First-principles data

formula, symmetry, system, expt., method, remark, cell volume per atom [Å^3/atom]
Ca2N, R-3m, -, "volume 24.02 Å³/atom (298 K, diffraction)", rev-vdW-DF2, -, 23.9
K, Im-3m, -, "volume 72.23 Å³/atom (78 K, diffraction)", PBEsol, doubtful, 70.7
ZrPb3C4, Pm, at 3 GPa, -, PBE, -, 17.3
HfZr2SiO8, R-3m, -, -, MACE-MPA-0 (machine-learned potential), -, 10.4
GeO2, Fm-3m, -, GeO2 (P42/mnm): volume 9.21 Å³/atom (diffraction), PBE, -, 9.3
LiLaVAs2, Pmmm, -, -, LDA, -, 18.4
RhCu2, I4/mmm, -, -, LDA, -, 11.8
zinc-blende GaSb, F-43m, -, -, r2SCAN+D3(BJ), -, 28.4
strontium titanate (SrTiO3), R3m, -, SrTiO3 (Pm-3m): volume 11.91 Å³/atom (diffraction), LDA, -, 11.5
ordered Ge0.5Si0.5O2, I-4, -, -, PBE+U, -, 15.0
cubic Laves phase Au2Na, -, -, volume 20.16 Å³/atom (diffraction), PET-OMAD-S (machine-learned potential), -, 19.7
cubic BaMoO3, -, -, -, PBE, -, 13.4
tantalum pentoxide (Ta2O5), Cmmm, relaxed from Cmmm, Ta2O5 (Pmmm): volume 12.73 Å³/atom (diffraction), PBEsol, -, 13.8
ordered Zr0.5Ti0.5O2, I-4m2, (001) plane strained biaxially by +2%, -, PBE, -, 13.3
Hf2Nb2CN3, Pm, (001) plane strained biaxially by +0.75%, -, r2SCAN, -, 11.5
VPtSi, F-43m, at a pressure of 16 GPa, -, SevenNet-0 (machine-learned potential), -, 15.2